First-principles data

| formula | symmetry | case | measured | theory | result |
|---|---|---|---|---|---|
| Nb5C6 | P63/mcm | - | - | GGA-PBEsol | average volume per atom 11.7 Å^3/atom |
| AgBiO2 | #99 | - | - | r2SCAN meta-GGA | average volume per atom 15.5 Å^3/atom |
| Al2SbAs | P3m1 | - | - | PET-OMat-S (machine-learned potential) | bulk modulus B0 57 GPa |
| SnGe | #160 | +1.5% equibiaxial strain in (0001) | - | GGA-PBEsol | average volume per atom 29.3 Å^3/atom |
| ScAlO3 | #140 | at a pressure of 6 GPa | - | r2SCAN+rVV10 | calculated minimum direct band gap 3.172 eV |
| CuAu-ordered GaInP2 | - | at a pressure of 1.5 GPa | GaInP2 (alloy, F-43m) at ambient pressure: band gap = 1.9 eV (295 K) | GW (G0W0@PBE) | calculated band gap 1.74 eV |
| TiPtS2Se2 | - | two-dimensional crystal | - | GGA-PBE | ionisation energy 5.28 eV |
| moschelite (HgI) | - | at a pressure of 3 GPa | HgI (I4/mmm) at ambient pressure: volume = 35.39 Å³/atom (diffraction) | SevenNet-0+D3(BJ) (machine-learned potential) | average volume per atom 31.0 Å^3/atom |